O₃SnTi (P1̄, no. 2), Ga replacing Ti, substituted fraction x = 1/6
functional: MS-B86bl
calculated largest eigenvalue gap in the neighborhood of the Fermi level: 1.135 eV
calculated electronic gap between occupied and empty levels: 0.000 eV
measured: undoped O3SnTi (R-3): band gap 1.82 eV (powder, diffuse reflectance)

In₈S₃Se₃Te₂, 2D form
functional: HSEsol
calculated largest eigenvalue gap in the neighborhood of the Fermi level: 1.891 eV
calculated electronic gap between occupied and empty levels: 1.891 eV

Mg₄NiRh₃ (R3̄m, no. 166), neutral Mg vacancy (next to 3 Ni and 5 Rh), 32-atom cell, μi = μi(pure element)
functional: r2SCAN
E_form: 3.31 eV

Mo2NiAl9 (P1), neutral Mo-on-Al antisite (site 5 of 5), 36-atom cell
functional: r2SCAN+rVV10
near-Fermi-level density of states (DOS, window half-width ≈ 0.4 eV): 0.452 states/eV per atom

MgPdZr (P31m, no. 157)
functional: HSE06
near-Fermi-level density of states (DOS, window half-width ≈ 0.4 eV): 0.665 states/eV per atom

perovskite CrInO₃(001) slab, 7.7 Å thick
functional: PBEsol
remark: not the ground state
electron work function: 4.51 eV

Co₅NbTi₄(101) slab (P4/mmm, no. 123), 11.4 Å thick
functional: r2SCAN
remark: doubtful
electron work function: 3.97 eV

Br₆Na₂TlY (R3, no. 146)
functional: r2SCAN
unit-cell edge length a: 7.501 Å
unit-cell parameter c: 20.57 Å

SnTi₂Zn (P4/mmm, no. 123)
functional: HSEsol
near-Fermi-level density of states (DOS, window half-width ≈ 0.4 eV): 0.519 states/eV per atom

AsMoP (C2/m, no. 12), neutral As vacancy, 36-atom cell, μi = μi(pure element)
functional: r2SCAN-L
remark: doubtful: it includes the strain energy of another functional's geometry
E_form: 1.62 eV

Ga₄SSe₄Te (Pmm2, no. 25)
functional: GW (G0W0 from r2SCAN)
calculated band gap: 3.09 eV

AgCuS (Pnma), (100) surface, 15.9 Å film
functional: r2SCAN+D3(BJ)-ATM
E_vac − E_CBM: 2.95 eV

Hf₃RhS₆(112̄0) slab (R3̄, no. 148), 12.1 Å thick
functional: TM
electron work function: 5.00 eV

Ba4Sr3Ca2 (C2/m), (010) surface, 6.7 Å film
functional: vdW-DF3-opt2
remark: doubtful: it includes the strain energy of another functional's geometry
surface energy: 0.39 J/m2

CrZn₆ (I4/mmm, no. 139), Al replacing Zn (site 1 of 2), substituted fraction x = 1/24
functional: PBEsol
substitution energy: -0.51 eV

Cd₂S₃Zn (Cm, no. 8)
functional: PBEsol
E_onset (α = 10 μm⁻¹): 2.926 eV
optical reflectivity at a wavelength of 589 nm: 21.29 %
refractive index at 589 nm: 2.690
optical extinction coefficient at a wavelength of 589 nm: 0.234
refractive index at 193 nm: 2.022
optical extinction coefficient at a wavelength of 193 nm: 1.846